DFT-r2SCAN predicts that Lu2Ru3Si5 (space group Ibam) has a formation energy of -0.85 eV per atom. DFT-r2SCAN predicts that tetragonal ZnFe2Te4 (space group I-42m) has a density of 5.46 g/cm³, an energy above competing phases of 100 meV/atom and a cohesive energy of 2.98 eV/atom. DFT-r2SCAN gives trigonal Na2Rh6Tl2Pb3 (space group P3m1) a net magnetic moment of 0.00 μB per atom. DFT-r2SCAN gives monoclinic OsN4F3 (space group Cc) a density of 4.04 g/cm³ and a cohesive energy of 4.57 eV/atom. DFT-r2SCAN predicts that orthorhombic CaMg9O10 (space group Pmmm) has a formation energy of -2.95 eV per atom. DFT-r2SCAN gives TiWC2 (space group P63/mmc) a volume of 10.2 Å³ per atom. r2SCAN+rVV10 predicts that orthorhombic AcTh2PS4 (space group P212121) has a mass that the first step gives off as S of 1.9 %. DFT-PBE gives B-niobium(V) oxide a net magnetic moment of 0.00 μB per atom. r2SCAN+U gives rhombohedral Ba2CeWO6 (space group R-3) a volume of 15.8 Å³ per atom. DFT-PBE predicts that LaPt3 (space group R-3m) has a volume of 19.7 Å³ per atom. In experiments on LaPt3 (Pm-3m), the volume is 16.91 Å³/atom (diffraction). DFT-r2SCAN gives Co3PtN (space group P3m1) a volume of 10.9 Å³ per atom. r2SCAN+rVV10 gives PbSnO2 (space group P4/nmm) a calculated least direct gap of 1.90 eV.